{"compound": "LiAgIn2Se4", "space_group": "P2/m", "system": "neutral In vacancy", "method": "r²SCAN+rVV10", "change in total cell magnetization due to one vacancy [Bohr magnetons]": 0.00}
{"compound": "Mn8WSi15O40", "space_group": "#2", "method": "r²SCAN+U", "B0 [GPa]": 148}
{"compound": "orthorhombic Bi2S3", "method": "DFT (r2SCAN)", "V/N [Å^3/atom]": 26, "expt.": "volume = 24.91 Å³/atom (diffraction)"}
{"compound": "Ni5Ta3O12", "space_group": "#9", "method": "r²SCAN+U", "formation enthalpy [eV per atom]": -2.1}
{"compound": "NaLa2S3", "space_group": "#164", "method": "DFT (r2SCAN)", "theoretical band gap [eV]": 0.0}
{"compound": "pyrochlore Pb2Rh2O7", "method": "SCAN", "theoretical band gap [eV]": 0.6}
{"compound": "NaMgAlP2", "space_group": "P21/c", "method": "hybrid DFT (HSE06)", "theoretical minimum direct energy gap [eV]": 2.70}
{"compound": "Ta8SnBi", "space_group": "#99", "method": "r²SCAN+rVV10", "V/N [Å^3/atom]": 20}